Simulation summary

Calculations on MoV2Ge2 (P4/mbm, #127) with DFT (PBEsol) yield a density of states N(E) averaged over approximately EF ± 0.2 eV of 0.938 states/eV per atom, a Voigt–Reuss–Hill shear modulus of 90.66 GPa, a Young's modulus (Voigt–Reuss–Hill average) of 235.5 GPa, a C11 of 309.9 GPa, a C12 of 180.5 GPa and a C13 of 138.8 GPa. With DFT (PBEsol), we obtain for Sc2SbPO6 (R3m, #160) a frequency of the lowest Γ-point optical mode (negative values denote imaginary frequencies) of 78.75 1/cm, an average electronic part of the relative permittivity of 4.289, a long-wavelength refractive index n∞ averaged over polarisation directions of 2.071 and a signed birefringence (nε − nω) of -0.119. Calculations on Pt2TiSe4Te2 (Cm, #8) with MACE-MPA-0 (machine-learned potential) (remark: doubtful: it includes the strain energy of another functional's geometry) yield an enthalpy of formation of -0.55 eV/atom. Calculations on R-phase BFO (+1.8% shear strain between [0001] and [11-20]) with r2SCAN meta-GGA yield a largest local magnetic moment (spin contribution) of 3.878 μ_B, a strain energy Es of 0.413 meV/atom and a σ_shear of 0.580 GPa. In the lab, unstrained BiFeO3 (perovskite, R3c) shows an ordered moment of 3.7 μB (for Fe, neutron diffraction). With DFT-LDA, we obtain for ReNbSe4 (Pm, #6) (remark: doubtful: it includes the strain energy of another functional's geometry) an enthalpy of formation of -0.72 eV/atom. With r2SCAN meta-GGA, we obtain for SnO2 (I4/m) a density of 5.501 g cm⁻³, a mean NN distance of 2.057 Å, a lattice parameter a of 10.67 Å, a length of lattice vector c of 3.197 Å and a Sn-site bond length averaged over the 6 nearest neighbours of 2.080 Å. In experiments on SnO2 (tetragonal, P42/mnm), the density is 6950 kg/m³ (293 K). Calculations on LuLaMgO4 (Aem2, #39) (at 4 GPa) with AM05 yield an electron effective mass m* of 1.21 m0. Calculations on SnPTe3 (P21/m, #11) with BEEF-vdW yield a density of states N(E) averaged over approximately EF ± 0.4 eV of 0.379 states/eV per atom. With HSE06 hybrid DFT, we obtain for a nanosheet of Sn2SeTe an EA of 3.27 eV. With WC, we obtain for TaTiZr4N6 (Amm2, #38) a density of states N(E) averaged over approximately EF ± 0.4 eV of 0.341 states/eV per atom. Calculations on V2Rh2In (I4/mmm) with DFT (PBEsol) yield a density of states N(E) averaged over approximately EF ± 0.2 eV of 0.742 states/eV per atom. Calculations on Cu3NaSe2 (R-3m, #166) with DFT (PBEsol) yield an enthalpy of formation of -0.30 eV/atom. With r2SCAN meta-GGA, we obtain for InAu6Cr (P4/mmm, #123) (spins alternating (100) planes) a density of states N(E) averaged over approximately EF ± 0.4 eV of 0.372 states/eV per atom, a largest local magnetic moment (spin contribution) of 3.966 μ_B and an energy relative to the FM-initialized state of 21.75 meV per Cr atom. With optB88-vdW, we obtain for Pb2SiS4 (P21/m) a volume of 25.1 Å3/atom. Experimentally, Pb2SiS4 (P21/c) has a volume of 24.43 Å³/atom (diffraction). Calculations on CuNi2Rh4Co (P4mm, #99) (on the lattice of CoPt4Ni2Cu) with DFT (PBEsol) yield a magnetic moment per atom of 0.33 Bohr magnetons per atom. With rev-vdW-DF2, we obtain for 1T-TiS2 (P-3m1) (+2% uniaxial strain along [0001]) a density of states N(E) averaged over approximately EF ± 0.2 eV of 0.174 states/eV per atom, an average Fermi velocity of 2.941 10⁵ m/s, a strain energy Es of 0.427 meV/atom and a σ_uniaxial (tensile > 0) of 0.679 GPa. Calculations on IGZO (R3m, #160) (+1.5% biaxial strain in the (11-20) plane) with BLYP yield an electron effective mass m* of 0.16 m0. In the lab, unstrained InGaZnO4 (amorphous) shows an electron mass of 0.34 m_e. With r2SCAN meta-GGA, we obtain for Sr2La2CoW2O12 (R-3m) an enthalpy of formation of -2.93 eV/atom. With HSE06 hybrid DFT, we obtain for NbZnGa (P63/mmc) a density of states N(E) averaged over approximately EF ± 0.2 eV of 0.593 states/eV per atom. With DFT (PBEsol), we obtain for Ga3Ag4InSr2 (P-4m2, #115) a volume of 22.0 Å3/atom. With vdW-DF3-opt1, we obtain for 1T-titanium diselenide (P-3m1, #164) (-1.5% uniaxial strain along [1-100]) a calculated energy band gap of 0.00 eV. Experimentally, unstrained TiSe2 (1T, normal (undistorted) phase, P-3m1) has a band gap of 0.08 eV (single crystal, ARPES). Calculations on Al5CuAg2 (Cmmm, #65) with PET-MAD-S 1.6 (machine-learned potential) yield a volume of 15.5 Å3/atom. With DFT (PBEsol), we obtain for GaCo2Fe2 (R-3m, #166) a magnetic moment per atom of 1.49 Bohr magnetons per atom. With DFT-LDA, we obtain for SnGe3Pb6 (R3m, #160) a density of states N(E) averaged over approximately EF ± 0.2 eV of 0.187 states/eV per atom.